Compound & Space group & Case & experiment & Method & Remark & Result \\
\hline
fergusonite LuNbO4 & C2/c & P substituting for O (4-fold site), 6.25% P & - & HSE06 & - & computed maximum bandgap in the neighbourhood of the Fermi energy 1.743 eV; computed occupied-unoccupied gap 1.743 eV; M_tot per cell 1 μB; largest atomic spin magnetic moment 0.459 μB \\
YCuF₆ & R-3, No. 148 & V_F×, 32-atom simulation cell & - & DD-PBE0 & doubtful & computed maximum bandgap in the neighbourhood of the Fermi energy 4.109 eV \\
AgCd₂GaSe₄ & I-42m, No. 121 & Ge_Ga, on 1 of 5 sublattice sites & undoped AgCd2GaSe4 (Pmn21): band gap = 1.7 eV (293 K, optical absorption edge) & HSE06 & - & computed maximum bandgap in the neighbourhood of the Fermi energy 0.820 eV; largest atomic spin magnetic moment 0.087 μB \\
In2Al2N3P & Pm & neutral N vacancy (site 1 of 3), under -2.4% of biaxial strain in the (001) plane (on the ordered crystal's own axes), 32-atom cell & - & r²SCAN & - & computed maximum bandgap in the neighbourhood of the Fermi energy 0.935 eV; computed occupied-unoccupied gap 0.000 eV \\
Sc4C3 & I-43d & Ge substituting for C, 1 in 12 & - & r²SCAN & - & computed maximum bandgap in the neighbourhood of the Fermi energy 0.426 eV; computed occupied-unoccupied gap 0.426 eV \\
orthorhombic MgSiN₂ & Pna2₁, No. 33 & Ru_Si, on 1 of 8 sublattice sites & undoped MgSiN2 (wurtzite-type superstructure, orthorhombic, Pna21): band gap = 5.6 eV (powder, X-ray absorption and emission spectroscopy) & GW (G₀W₀@r2SCAN) & - & computed maximum bandgap in the neighbourhood of the Fermi energy 2.337 eV; computed occupied-unoccupied gap 2.337 eV \\
NaHgSe & C2/m & neutral Hg vacancy, 24-atom cell & - & DD-r2SCANH & doubtful: the cell, or its vacuum, may be too small for this result & computed maximum bandgap in the neighbourhood of the Fermi energy 2.643 eV; computed occupied-unoccupied gap 2.643 eV \\
Ga₈TeSe₅S₂ & Pm, No. 6 & Pb_Ga (site 1 of 8), on 1 of 32 sublattice sites & - & PBEsol+D3 & - & computed maximum bandgap in the neighbourhood of the Fermi energy 0.469 eV; computed occupied-unoccupied gap 0.000 eV \\